DFT results

1. ScNiIn<sub>2</sub> [Cmcm]: r2SCAN meta-GGA volume per atom 19.0 Å³/atom
2. sodium niobium oxide [R-3c]: r2SCAN meta-GGA volume per atom 13.0 Å³/atom [expt.: NaNbO3 (Pbcm): volume 11.92 Å³/atom (diffraction)]
3. Ti<sub>2</sub>Mn<sub>2</sub>BeZn [C2/m]: r2SCAN meta-GGA volume per atom 14.1 Å³/atom
4. Na<sub>3</sub>Mn<sub>4</sub>Te<sub>6</sub> [C2/m]: r2SCAN meta-GGA volume per atom 30.3 Å³/atom
5. K<sub>3</sub>Fe<sub>2</sub>S<sub>4</sub> [P1]: r2SCAN meta-GGA volume per atom 26.7 Å³/atom
6. wakefieldite-(Nd) (neodymium vanadate): r2SCAN meta-GGA volume per atom 14.5 Å³/atom [expt.: volume 14.39 Å³/atom (diffraction)]
7. CsFe(CO<sub>3</sub>)<sub>2</sub> [R-3]: r2SCAN meta-GGA volume per atom 14.1 Å³/atom
8. Mn<sub>3</sub>Fe<sub>3</sub>GeP<sub>2</sub> [P-62m]: DFT (PBE) volume per atom 12.0 Å³/atom
9. Zr<sub>2</sub>BAs [R-3m]: r2SCAN meta-GGA volume per atom 17.4 Å³/atom
10. Nb<sub>2</sub>F<sub>9</sub> [C2]: r2SCAN meta-GGA volume per atom 16.1 Å³/atom
11. K<sub>4</sub>Mn<sub>2</sub>SiAs<sub>4</sub> [I-42m]: r²SCAN+rVV10 volume per atom 26.5 Å³/atom
12. MgNiTeO<sub>6</sub> [P-31c]: r²SCAN+U volume per atom 10.5 Å³/atom